crystal  symmetry  case  functional  remark  calculated band gap [eV]  observed
germanium diarsenide  Pa-3  -  DFT-HSE06  -  0.0  GeAs2 (Pbam): band gap 1.06 eV
L12 Pd3Ti  -  uniaxial strain ∥ [111]: -3%  DFT-HSE06  -  0.0  -
AgCuAsO4  I-4  -  SCAN0  -  3.8  -
MnAs2  Pnnm  -  N12-SX  -  0.0  -
AlZr3C  Pm-3m  -  optB88-vdW  -  0.0  -
antiperovskite InLa3O  -  under uniaxial strain of +2.25% in the [110] direction, other dimensions fixed  DFT-r2SCAN  -  0.0  unstrained InLa3O (perovskite, Pm-3m): band gap 0 eV (a metal, no gap)
Sn2BaRb2Te4  C2/m  -  MS1  -  0.7  -
Ga3As2Sb  Pmn21  -  DFT-r2SCAN  -  0.2  -
AuCaSi  P-6m2  -  optPBE-vdW  -  0.0  -
Mg2Sr3BaP4  Cm  -  GW (G₀W₀@r2SCAN)  -  2.1  -
PtPdMg2Sr2Si4  C222  -  DFT-HSE06  -  0.0  -
NiRhAl2  P3m1  on the lattice of NiCuAl2  DFT-HSE06  -  0.0  -
Ti4O2PSe  P-6m2  -  DFT-r2SCAN  -  0.0  -
BiCaO2I  I4mm  -  DFT-HSE06  -  2.8  -
AlAuS2  C2/c  under biaxial strain of +0.75% in the (001) plane  evGW0@PBEsol  -  1.4  -
CaB2HfO6  R-3c  under biaxial strain of -3.6% in the (0001) plane  PBE0+SOC  -  7.6  -
Zn3Cd2Se3Te2  R3m  under biaxial strain of -1% in the (11-20) plane  DFT-HSE06  -  0.9  -
Ta8Ir  I4/mmm  on the lattice of V8Ir  DFT-HSE06  -  0.0  -
ZnK2GeCl6  R3  under biaxial strain of -1.5% in the (10-10) plane  DFT-HSE06  -  4.8  -
CoAgSn4  P4/mmm  -  HSEsol  -  0.0  -
ordered Hg0.2Zn0.8Te  R3m  at a pressure of 1 GPa  DFT (LDA)  -  0.5  -
AlPtNiMn  F-43m  -  WC  -  0.0  -
SnMgLi2Se4  I-4  -  DD-r2SCANH  -  3.5  SnMgLi2Se4 (orthorhombic): band gap 2.62 eV
AlGaNAs  R3m  same cell size and shape as GaAlNP  DFT-HSE06  -  0.0  -
1T-ZrS2  P-3m1  -  DD-RSH-CAM  -  1.7  band gap 1.82 eV
potassium azide  R-3m  -  QSGW  -  8.1  -
silicon monosulfide  Cmc21  under biaxial strain of +1% in the (010) plane  HSE06+D3(BJ)  doubtful  0.6  -
ScNiGa5  P4/mmm  -  DFT-HSE06  -  0.0  -
Al4In2P5Sb  P3m1  -  DFT-PBEsol  -  0.2  -
ordered SnS0.6Te0.4  C2/m  -  DFT-HSE06  -  0.0  -
LuScB2O6  R-3  -  DFT-HSE06  -  6.6  -
ordered AlP0.5Sb0.5  R3m  -  DFT-HSE06  -  1.0  -